formula & space group & system & measured & functional & remark & result \\
\hline
AlGa$_6$P$_2$As$_5$ & #160 & +2% uniaxial strain along [0001] & - & SCAN & - & V/N 22 Å^3/atom \\
SnTi$_2$MnO$_6$ & #146 & - & - & PBEsol & - & computed electronic band gap 1.4 eV \\
InAg & #6 & +1.6% biaxial strain in the (001) plane & - & PBEsol & - & V/N 20 Å^3/atom \\
ZnCu$_2$Li & #123 & - & - & LDA & - & V/N 11 Å^3/atom \\
ZrHf$_2$S$_6$ & #12 & - & - & PET-OMAD-S+D3(BJ) (machine-learned potential) & - & V/N 20 Å^3/atom \\
Sn$_2$Ir & #225 & at 1 GPa & Sn2Ir (Fm-3m) at ambient pressure: volume = 21.22 Å³/atom (diffraction) & PW91 & - & V/N 22 Å^3/atom \\
ordered Cd$_{0.5}$Zn$_{0.5}$Se$_{0.5}$S$_{0.5}$ & #25 & -1% biaxial strain in the (001) plane & - & LDA+U & - & V/N 23 Å^3/atom \\
ordered PtRuGe0.5Si1.5 & Pm & - & - & SevenNet-0 (machine-learned potential) & - & minimum optical phonon frequency ω$_{min}$ at the Γ point (imaginary modes negative) 57.94 cm-1 \\
ordered Ba$_{0.5}$Sr$_{0.5}$TiO$_3$ & #123 & P4/mmm order with 33% unlike pairs & - & PBEsol & - & V/N 12 Å^3/atom \\
bcc Na & - & at 6 GPa & Na (Im-3m) at ambient pressure: volume = 37.98 Å³/atom (78 K, diffraction) & PBE & - & V/N 26 Å^3/atom \\
TiKS$_2$ & #166 & +1.5% biaxial strain in the (11-20) plane & - & PBEsol & - & net magnetic moment μ 0.2 μB per atom \\
GeSi3O8 & C2 & +2% biaxial strain in the (001) plane & - & HSE06@PBE & - & computed electronic band gap 6.8 eV \\
ordered Sn$_{0.2}$Si$_{0.8}$C & #160 & - & - & PBE & - & computed electronic band gap 1.1 eV \\
AlB5N6 & Cm & -3.6% biaxial strain in the (100) plane, other dimensions held & - & PBEsol & - & computed direct gap E$_g$,dir 5.700 eV \\
K2Ca2AsBi & P4mm & - & - & MACE-MPA-0 (machine-learned potential) & without LO-TO splitting & highest phonon wavenumber at q = 0 (without LO–TO splitting) 188 cm-1 \\
ordered Ga$_{0.5}$Al$_{0.5}$P & #115 & - & - & PET-OMAD-S (machine-learned potential) & - & V/N 20 Å^3/atom \\
ordered Sn$_{0.5}$Ge$_{0.5}$P & #160 & - & - & PBE+D3(BJ) & - & minimum optical phonon frequency ω$_{min}$ at the Γ point (imaginary modes negative) 53.29 cm-1 \\
ordered In$_{0.75}$Ga$_{0.25}$H$_3$ & #166 & - & - & r²SCAN & - & bulk modulus 30 GPa \\
ZrCu & #8 & +2.4% uniaxial strain along [100] & - & PBEsol & - & mean density of states in a window of roughly ±0.2 eV centred on E$_F$ 0.989 states/eV per atom; strain-induced change in total energy 2.008 meV/atom; uniaxial tensile stress (negative in compression) 1.658 GPa \\
GeSiO4 & Cmmm & -2% biaxial strain in the (001) plane & - & PBEsol & - & largest O–ligand distance in the first coordination shell 1.881 Å; (001) out-of-plane strain 1.272 % \\
Sn & Fm-3m & -1.2% uniaxial strain along [111] & unstrained Sn (I41/amd): volume = 27.06 Å³/atom (298 K, diffraction) & LDA & doubtful: the k-mesh, or the interpolation on it, may be too coarse & V/N 26 Å^3/atom \\
NiNb$_7$Si$_8$ & #6 & - & - & PBEsol & - & enthalpy of formation -0.6 eV atom⁻¹ \\
AlNi$_2$VO$_6$ & #146 & - & - & MACE-MPA-0 (machine-learned potential) & - & VRH shear modulus G 82.51 GPa; Hill-averaged Young's modulus 216.7 GPa; elastic stiffness coefficient c$_{11}$ 331.2 GPa; elastic stiffness coefficient c$_{12}$ 154.8 GPa; elastic stiffness coefficient c$_{13}$ 124.2 GPa; elastic stiffness coefficient c$_{33}$ 283.2 GPa \\
ordered Sn$_{0.875}$Si$_{0.125}$ & #215 & - & - & PBE & doubtful & empirical-model Hv 2.725 GPa; longitudinal sound velocity v$_l$ (polycrystalline) 3.520 km s⁻¹; polycrystalline transverse sound velocity 1.868 km s⁻¹; Debye temperature from elastic constants 191.0 K \\
CrSBr & - & sheet, +2.4% uniaxial strain in its plane, at right angles to a shortest lattice vector, other dimensions held & - & HSE06 & - & net magnetic moment μ 1.0 μB per atom \\
MnCl$_2$ & #166 & on the lattice of CoCl2 & - & PBE+U & - & net magnetic moment μ 1.7 μB per atom \\
ScTaO4 & P-1 & +1.5% uniaxial strain along [100], other dimensions held & - & PBEsol & - & average distance from each atom to its closest neighbor 1.990 Å; d$_{min}$(Sc–first shell) 2.081 Å; largest Sc–ligand distance in the first coordination shell 2.241 Å \\
CdZnS2 & P-3m1 & - & - & rev-vdW-DF2 & - & calculated density 4.504 g/cm³; average distance from each atom to its closest neighbor 2.442 Å; lattice constant a 4.192 Å; cell parameter along the c axis 11.72 Å; ⟨d$_{NN}$⟩ (S site, 4-fold coordination) 2.512 Å \\
Rb$_2$Te & #225 & on the lattice of K2Te & - & LDA & - & VRH shear modulus G 4.13 GPa; Hill-averaged Young's modulus 11.76 GPa; elastic stiffness coefficient c$_{11}$ 32.01 GPa; elastic stiffness coefficient c$_{12}$ 22.59 GPa; elastic stiffness coefficient c$_{44}$ 3.78 GPa \\
SnAs$_2$P$_2$I$_2$ & #160 & - & - & LDA & doubtful & mean density of states in a window of roughly ±0.2 eV centred on E$_F$ 0.213 states/eV per atom \\
TaSb$_2$VO$_{10}$ & #38 & - & - & PBEsol & - & V/N 16 Å^3/atom \\
cubic ZrO2 & Fm-3m & - & band gap = 5.8 eV (cubic fluorite, indirect) & GW (G₀W₀@PBE) & - & computed electronic band gap 4.8 eV \\